formula & symmetry & experiment & theory & result \\
\hline
PtBi₂Te & Pnma, #62 & - & r2SCAN+rVV10 & interband imaginary permittivity ε″ at 0.5 eV 73; interband imaginary permittivity ε″ at 0.75 eV 57; interband imaginary permittivity ε″ at 1 eV 50; interband imaginary permittivity ε″ at 1.25 eV 46; interband imaginary permittivity ε″ at 1.5 eV 39; interband imaginary permittivity ε″ at 2 eV 31 \\
Ca₃Fe₃SbSi₂O₁₄ & P321, #150 & - & r2SCAN+U & mean Bader basin volume V_Bader of Ca 12.7 Å3; mean Bader basin volume V_Bader of Fe 8.5 Å3; mean Bader basin volume V_Bader of Sb 8.9 Å3; mean Bader basin volume V_Bader of Si 2.9 Å3; mean Bader basin volume V_Bader of O 15.2 Å3 \\
La₆PtAs₂S₃ & C2/m, #12 & - & r2SCAN+rVV10 & plasma frequency 2.17 eV; square root of the mean-square Fermi velocity 2.87 ×10⁵ m/s; interconnect figure of merit ρλ 33.6 ×10⁻¹⁶ Ω m²; smallest principal plasma frequency 1.61 eV; maximum Drude plasma frequency 2.59 eV; best-axis ρλ 25.6 ×10⁻¹⁶ Ω m² \\
TlMnSeF₂ & P4/mmm, #123 & - & r2SCAN & Mn-projected spin moment magnitude from a calculation with spin-orbit coupling 4.00 μB \\
Cs₃Mo₂O₇Br & P6₃/mmc, #194 & volume 22.49 Å³/atom (293 K, diffraction) & r2SCAN & V/N 22.9 Å³ per atom \\
TlSrAsS₄ & P2₁/m, #11 & - & r2SCAN+rVV10 & energy above the hull (EAH) 0.0 meV/atom; cohesive energy 3.74 eV per atom; mass per unit volume 4.47 g cm⁻³; formation energy with SOC -0.906 eV per atom \\
C18H26N6O10 & P-1 & - & r2SCAN+SOC & valence-band spin splitting 0.00 meV; α (VB spin splitting) 0.00 eV Å; energy separation of the spin-split conduction bands 0.00 meV; spin-splitting strength α in the conduction band 0.00 eV Å \\
Ba₂IBrF₂ & P4mm, #99 & - & r2SCAN+rVV10 & V/N 27.0 Å³ per atom \\
NaCaNpBr₆ & P3̄1c, #163 & - & r2SCAN+rVV10 & hole effective density of states (Nv) at 300 K 1.1e+21 per cm³; spacing between the uppermost valence band and the next one of like spin 0.00 eV; energy separation between the spin-up and spin-down valence-band maxima 1.81 eV \\
La4SnBiO & Cmcm & - & r2SCAN+rVV10 & average La Bader charge 1.30 e; average Sn Bader charge -1.99 e; average Bi Bader charge -1.77 e; average O Bader charge -1.43 e \\
Tl₂SnVF₆ & Pmmn, #59 & - & r2SCAN+U & first-neighbor distance r(V–F) 2.04 Å; first-neighbor distance r(Sn–F) 2.09 Å; first-neighbor distance r(Tl–F) 2.57 Å \\
Ag2MgTiS4 & I-4 & - & r2SCAN shifted to the HSE06 gap & ordinary refractive index at 589 nm 2.80; refractive index for 589 nm light polarised parallel to the c-axis 2.71 \\
Rh₂TiGa & Fm3̄m, #225 & - & r2SCAN & Rh-4d N(E_F) per eV per Rh atom 0.79; Ti-3d N(E_F) per eV per Ti atom 0.80; Ga-4s N(E_F) per eV per Ga atom 0.012; Ga-4p N(E_F) per eV per Ga atom 0.35 \\
Y6NSe3S2 & C2/m & - & r2SCAN & plasma frequency 3.20 eV; square root of the mean-square Fermi velocity 5.28 ×10⁵ m/s; interconnect figure of merit ρλ 26.6 ×10⁻¹⁶ Ω m²; smallest principal plasma frequency 2.27 eV; maximum Drude plasma frequency 3.59 eV; best-axis ρλ 22.0 ×10⁻¹⁶ Ω m² \\
SrMg₁₁Cu & C2/m, #12 & - & r2SCAN & bandwidth of hyperbolic dispersion 0.00 eV; ⟨ε_2^inter⟩ (800–2500 nm) 58 \\
Ti₂Ir₂PdCuAl₂ & P4̄m2, #115 & - & r2SCAN & mean Bader basin volume V_Bader of Ti 9.1 Å3; mean Bader basin volume V_Bader of Ir 25.6 Å3; mean Bader basin volume V_Bader of Pd 18.3 Å3; mean Bader basin volume V_Bader of Cu 14.1 Å3; mean Bader basin volume V_Bader of Al 6.1 Å3 \\
MgAgGa4 & F-43m & - & r2SCAN & Ag-4d N(E_F) per eV per Ag atom 0.060; Ga-4s N(E_F) per eV per Ga atom 0.12; Ga-4p N(E_F) per eV per Ga atom 0.28 \\
Se₂S & P1, #1 & - & HSE06 & calculated minimum direct band gap 2.13 eV; calculated energy gap including spin-orbit interaction 1.97 eV \\
Ba2CaPt4In3 & P-4m2 & - & r2SCAN & per-atom electron population of the occupied In(5p) states 2.3; E_F-referenced center of mass of the occupied In 5p partial DOS -2.81 eV \\
Mg₂NiAg & P4/mmm, #123 & - & r2SCAN & reflectivity (450 nm) 69 %; reflectivity (550 nm) 56 %; reflectivity (633 nm) 59 %; reflectivity (650 nm) 61 % \\
delta′-SrSiO₃ & P2₁/c, #14 & - & r2SCAN & stiffness coefficient c11 166 GPa; stiffness coefficient c12 63.1 GPa; stiffness coefficient c13 47.4 GPa; stiffness coefficient c22 136 GPa; stiffness coefficient c23 50.6 GPa; stiffness coefficient c33 158 GPa \\
Pb₄Eu₃BiO₁₄ & R3̄m, #166 & - & r2SCAN & valence band edge splitting ΔE_v between spin channels 0.28 eV; opposite-spin CBM relative to the overall CBM 1.28 eV \\
Y₅Pt & C2/m, #12 & - & r2SCAN & ΔH_f -0.41 eV per atom \\
CaMgPdGa₂ & Imm2, #44 & - & r2SCAN & first-neighbor distance r(Pd–Ga) 2.47 Å; first-neighbor distance r(Mg–Pd) 2.59 Å; first-neighbor distance r(Ca–Ga) 3.22 Å \\